First-principles data

compound & symmetry & system & theory & remark & result & measured \\
\hline
rhombohedral BaPbSb & R$\bar{3}$m, rhombohedral & - & r2SCAN+rVV10 & - & mass per unit volume 6.04 g/cm³; energy relative to competing phases 269 meV/atom; atomisation energy per atom 3.27 eV/atom; D(E$_{F}$) 0.94 per eV per atom & - \\
orthorhombic thallium lead iodide (TlPbI$_{3}$) & Cmcm, orthorhombic & - & HSE06 & - & computed bandgap energy 2.76 eV & band gap 2.25 eV (single crystal) \\
CuAlSi2P4 & I-4 & temperature: 300 & Boltzmann equation in r2SCAN & - & isotropic average of the lattice thermal conductivity at room temperature at the r2SCAN level 31.7 W/(m·K) & - \\
orthorhombic Ag$_{2}$CdSnS$_{4}$ & Pmn2$_{1}$, orthorhombic & - & r2SCAN+rVV10 & - & heat of formation -0.44 eV/atom & Ag2CdSnS4 (phase not stated): formation enthalpy -383.3 kJ/mol, or -0.4966 eV/atom (298 K) \\
hexagonal Cs$_{6}$HgC$_{48}$ & P6/mmm, hexagonal & - & r2SCAN, from the optical spectrum & - & plasma frequency ω$_{p}$ of the free electrons 3.54 eV & - \\
cubic La$_{4}$PdTl$_{12}$ & Im$\bar{3}$m, cubic & - & r²SCAN & - & net magnetization 0.00 μ_B/atom & - \\
tetragonal NaLiRa$_{2}$F$_{6}$ & P4/mmm, tetragonal & - & r2SCAN+rVV10 & - & heat of formation -3.71 eV/atom & - \\
cubic CaZrTcH$_{6}$ & F$\bar{4}$3m, cubic & - & GGA-PBEsol & - & net magnetization 0.00 μ_B/atom & - \\
cubic rhodium dihydride (RhH$_{2}$) & Fm$\bar{3}$m, cubic & at: L & r2SCAN, harmonic & - & lowest Γ-point optical phonon frequency (r2SCAN, negative if imaginary) 392 cm^-1; largest vibrational wavenumber at the Brillouin-zone centre (r2SCAN, LO shift omitted) 1047 cm^-1; r2SCAN minimum phonon frequency ω$_{min}$ over cell-doubling modes (< 0 if imaginary) 92 cm^-1; most negative vibrational frequency with the r2SCAN meta-GGA (0 if all frequencies are real) 0 cm^-1; highest frequency in the r²SCAN phonon dispersion 1230 cm^-1; average phonon frequency ⟨ω⟩ calculated with r2SCAN 593 cm^-1 & - \\
triclinic silver(I) tungstate (Ag$_{2}$WO$_{4}$) & P1, triclinic & gap: HSE06, wavelength: 589, thickness: 500 & an independent-particle absorption spectrum (r2SCAN, shifted to HSE06's gap) & - & computed offset of the absorption edge above E$_{g}$ 0.70 eV; refractive index at 589 nm 2.25; birefringence at a wavelength of 589 nm 0.055 & - \\
cubic Y$_{3}$GaBr$_{3}$ & Pm$\bar{3}$m, cubic & - & r²SCAN & - & r2SCAN resistivity of a square wire of width 8 nm at room temperature 84.4 micro-ohm cm & - \\
orthorhombic TlC$_{2}$N$_{3}$ & Cmcm, orthorhombic & - & HSE06 & - & computed bandgap energy 3.40 eV & - \\
rhombohedral RbLaSe$_{2}$ & R$\bar{3}$m, rhombohedral & - & DD-r2SCANH with spin-orbit coupling & - & computed bandgap energy 3.56 eV & - \\
monoclinic TaH$_{3}$As$_{2}$O$_{9}$ & C2, monoclinic & start: r²SCAN & GW (G₀W₀@r2SCAN) & - & computed bandgap energy 6.16 eV & - \\
monoclinic Ti$_{2}$O$_{3}$(CNO)$_{2}$ & C2/m, monoclinic & - & r2SCAN+rVV10 & - & mean atomic volume 13.2 Å^3/atom & - \\
orthorhombic ThB$_{2}$C & Pmma, orthorhombic & - & GGA-PBEsol & - & mass per unit volume 9.14 g/cm³; D(E$_{F}$) 0.20 per eV per atom & - \\
NaBrO₃ & P2₁3, No. 198 & - & r²SCAN & - & mass per unit volume 3.38 g/cm³; energy relative to competing phases 127 meV/atom; atomisation energy per atom 2.80 eV/atom & density 3.339 g/cm³ \\
tetragonal cesium tetraiodoferrate(III) (CsFeI$_{4}$) & I$\bar{4}$, tetragonal & - & r²SCAN & - & mean atomic volume 45.6 Å^3/atom & CsFeI4 (P21/c): volume 43.56 Å³/atom (diffraction) \\
monoclinic LiNi$_{3}$O$_{4}$ & C2/m, monoclinic & - & r2SCAN+U, harmonic & - & softest zone-centre optic mode frequency (r²SCAN+U, negative when imaginary) 162 cm^-1; max. phonon frequency at q = 0 (r2SCAN+U, without NAC) 579 cm^-1; lowest vibrational frequency among modes that double the unit cell (r2SCAN with Hubbard U, negative for an unstable mode) 110 cm^-1; frequency of the most unstable phonon mode from r²SCAN+U (negative, or 0 if all modes are stable) 0 cm^-1; highest lattice vibrational frequency from r2SCAN with a Hubbard U correction 614 cm^-1; average vibrational frequency from r2SCAN with a Hubbard U correction 349 cm^-1 & - \\
orthorhombic tungsten(VI) dichloride dioxide (WO$_{2}$Cl$_{2}$) & Fmm2, orthorhombic & - & HSE06 & - & computed E$_{g}$ (direct) 3.62 eV & WO2Cl2 (Cc): band gap 2.8 eV (UV-vis diffuse reflectance) \\
SnTaS2 & P63/mmc & - & r2SCAN, from the Fermi surface & - & average plasma frequency 4.36 eV & - \\
HfAuAl & P-62m & element: Au & PBEsol, harmonic & - & single-axis r.m.s. vibration amplitude of gold at 298 K calculated with the PBEsol functional 0.071 Å & - \\
trigonal ScGa$_{2}$AsO$_{6}$ & P$\bar{3}$, trigonal & - & r2SCAN+D4 & - & low-frequency dielectric constant 11.1 & - \\
In2AsP3O12 & P63 & - & PBE0 & - & mean atomic volume 13.5 Å^3/atom & - \\
monoclinic C$_{5}$H$_{4}$ & C2/m, monoclinic & - & r2SCAN+rVV10 & - & vertical energy spacing from the valence band edge to the next band below 0.67 eV; minimum CB to CB+1 separation ΔE$_{min}$ around the CBM 1.79 eV; minimum splitting between the top two valence bands near the VBM 0.59 eV; splitting between the spin-up and spin-down conduction band minima 0.00 eV; energy separation between the VBM and the opposite-spin valence band edge 0.00 eV & - \\
monoclinic Zn$_{2}$V$_{3}$IO$_{12}$ & P2$_{1}$, monoclinic & - & a learned potential, Reuss's bound at 300 K, on a structure that the potential relaxed and DFT didn't & - & MLIP-predicted bulk modulus (Reuss average) at room temperature 95.5 GPa & - \\
ferroelectric LiTaO3 & R3c & - & HSE06 & - & heat of formation -2.80 eV/atom & formation enthalpy -1419.2 kJ/mol, or -2.9418 eV/atom (hexagonal, 298 K) \\
LiSCN & Pnma & - & r²SCAN & - & mean atomic volume 15.1 Å^3/atom & - \\
orthorhombic lead fluoroiodide (PbIF) & Pnma, orthorhombic & - & r2SCAN+rVV10 & without LO-TO splitting & highest optical phonon frequency at Γ 274 cm^-1 & - \\
triclinic TaNbO$_{2}$Cl$_{4}$ & P$\bar{1}$, triclinic & - & r2SCAN+rVV10 & - & heat of formation -2.14 eV/atom & - \\
trigonal Ge$_{2}$(BO$_{3}$)I & P321, trigonal & - & HSE06 & - & computed bandgap energy 3.40 eV & - \\
cubic cadmium orthosilicate (Cd$_{2}$SiO$_{4}$) & Fd$\bar{3}$m, cubic & - & HSE06 & - & computed E$_{g}$ (direct) 2.88 eV; mass per unit volume 6.41 g/cm³; energy relative to competing phases 147 meV/atom & - \\